Simulation summary

Formula & Space group & Case & Method & Remark & Result & lab value \\
\hline
CaPd$_2$Ga$_2$ & P4/nmm & (1 1 2) face & r²SCAN & - & specific surface energy 1.01 J m⁻² & - \\
MgSc$_2$NbN$_4$ & Cmmm & (0 1 0) face & r²SCAN & - & specific surface energy 1.37 J m⁻² & - \\
Ba$_{18}$NiHf$_8$O$_{36}$ & I4/mmm & element: O & r²SCAN & - & surface oxygen vacancy formation energy 1.61 eV & - \\
Te$_2$S & C2 & - & r2SCAN+rVV10 & - & magnetization M 0.00 μ_B/atom & - \\
BaBeGeO4 & Pna21 & (111) surface & r²SCAN & - & specific surface energy 0.86 J m⁻² & - \\
Ta$_6$Ga$_2$Ge$_9$As & C2 & (0 0 1) face & LDA & - & E$_{vac}$ − E$_F$ 4.59 eV & - \\
Sr$_2$CoAlO$_6$ & Fm-3m & (3 1 1) face & r²SCAN & - & specific surface energy 1.13 J m⁻² & - \\
gallium sesquitelluride & Pnnm & - & r2SCAN+rVV10 & - & cell volume per atom 31.8 Å³/atom & - \\
LiMnSe$_2$ & P-3m1 & - & r²SCAN & the magnetic order is undecided & magnetization M 1.00 μ_B/atom & - \\
Ru$_2$TaIn & Fm-3m & - & r2SCANh & - & theoretical direct gap E$_g$^dir 0.41 eV; mass density 13.15 g cm⁻³; energy relative to the most stable decomposition products -117 meV per atom & - \\
Zn$_{14}$AuInS$_{16}$ & I-42m & - & r2SCANh & - & theoretical VBM–CBM gap 2.29 eV & - \\
SnMoO$_3$ & R-3 & - & r²SCAN & - & mass density 5.57 g cm⁻³; energy relative to the most stable decomposition products 120 meV per atom; crystal binding energy relative to isolated atoms 5.19 eV per atom; total density of states (TDOS) at E$_F$ 0.28 per eV per atom & - \\
BeGa2SiN4 & Pc & - & HSE06 & - & theoretical direct gap E$_g$^dir 5.11 eV; mass density 4.97 g cm⁻³ & - \\
titanium(IV) oxide & Fmm2 & - & HSE06 & - & theoretical direct gap E$_g$^dir 3.98 eV & TiO2 (anatase, I41/amd): smallest direct gap = 3.98 eV (experiment quoted from earlier work) \\
MgZnO2 & Cm & - & r²SCAN & - & mass density 4.28 g cm⁻³; crystal binding energy relative to isolated atoms 4.47 eV per atom & - \\
AcTcGe$_3$ & Pm-3n & (1 1 1) face & r²SCAN & - & specific surface energy 1.17 J m⁻² & - \\
BeSiP$_2$ & Pna2$_1$ & - & r2SCAN+rVV10 & - & bulk modulus K 101 GPa & - \\
ThScCu$_4$ & F-43m & (3 1 1) face & r²SCAN & - & specific surface energy 1.36 J m⁻² & - \\
BaLa$_2$Co$_5$NiSi$_6$ & I-4m2 & - & r²SCAN & - & bulk modulus K 91 GPa & - \\
CaTa$_2$O$_4$ & Pbcm & - & r²SCAN & - & cell volume per atom 12.5 Å³/atom & - \\
tetragonal tantalum oxide phosphate & - & - & HSE06 & - & theoretical direct gap E$_g$^dir 5.98 eV; theoretical electronic band gap E$_g$ with SOC included 5.47 eV & - \\
silver(I) triflate & R-3 & - & r2SCAN+rVV10 & - & modulus of rigidity 6 GPa; tensile modulus 16 GPa & - \\
BeSnAsP & Cc & - & r²SCAN & - & heat of formation -0.27 eV per atom & - \\
HgZnSeS & R3m & point defect P$_{S}$ & r2SCAN+rVV10, against HSE06's band edges & - & distance of the deepest charge transition level from the closer band edge 0.39 eV; E$_C$ − E$_D$ 0.84 eV; acceptor transition level of the dopant relative to the valence-band maximum 0.39 eV & - \\